Compound	Space group	Case	lab value	Functional	Remark	Atomic volume [Å^3/atom]
fluorite CdF2	Fm-3m	-	volume = 13.03 Å³/atom (diffraction)	GGA-PBEsol	-	13.1
SnCdS2	R-3m	-	-	GGA-PBE	-	23.2
CsCl-type AlIr	-	-	-	RPBE	-	13.9
VTaC2	P4/mmm	-	-	GGA-PBE	-	10.3
ZrMoN2	P-3m1	-2% uniaxial strain along [0001]	-	GGA-PBEsol	-	10.8
SnHgCO	R3m	-	-	MACE-MPA-0 (machine-learned potential)	-	17.1
WAs2	I4/mmm	-	-	PBE+D3(BJ)	-	17.3
AgI	F-43m	started as I-4m2	volume = 34.31 Å³/atom (diffraction)	PBE+D3(BJ)	-	34.3
Li4SiCO6	C2	-	-	GGA-PBE	-	10.6
ZnMg2O3	P-3m1	+1.6% axial strain in the [0001] direction	-	GGA-PBEsol	-	9.6
ZrSe2	P-3m1	+2% axial strain in the [1-100] direction	-	MACE-MPA-0+D3(BJ) (machine-learned potential)	-	25.0
TiNa2O3	C2/c	-0.5% axial strain in the [001] direction	-	PET-OMAD-S (machine-learned potential)	-	10.9
Ta2W2Se7Te	P1	+0.8% uniaxial strain along [001]	-	PBE+D3(BJ)	doubtful: it relaxed to a cell whose proportions differ from the given one's by over 8%	21.1
ordered Si0.5Sn0.5	Cm	-1% (001) biaxial strain	-	MACE-MPA-0+D3(BJ) (machine-learned potential)	-	26.2
TiSnBa2O6	P4/mmm	at p = 2 GPa	-	MS2	-	13.2
MnFe2PdB2	Cmm2	+3% biaxial strain in the (100) plane	-	PET-OMat-S (machine-learned potential)	-	10.2
InCdCuO3	P3m1	-	-	GGA-PBEsol	-	12.1
WRb2Cl6	Fm-3m	-	volume = 27.42 Å³/atom (293 K, diffraction)	GGA-PBEsol	-	26.6
NbTi3Si8	Pmm2	+2% uniaxial strain along [100]	-	GGA-PBEsol	-	14.2
Sr2MnSnO6	P4/mmm	-	-	CHGNet 0.3.0 (machine-learned potential)	not the ground state	12.9
NaCl-type ZrAs	-	-	ZrAs (P63/mmc): volume = 20.16 Å³/atom (diffraction)	GGA-PBEsol	-	19.8
Cd2SnF6	I4/mmm	-	-	GGA-PBE	-	14.8
Pb4Ni3Tm3	I-43d	-	-	GGA-PBE	-	22.3
L12 La3In	Pm-3m	-	volume = 32.88 Å³/atom (diffraction)	RPBE	-	34.1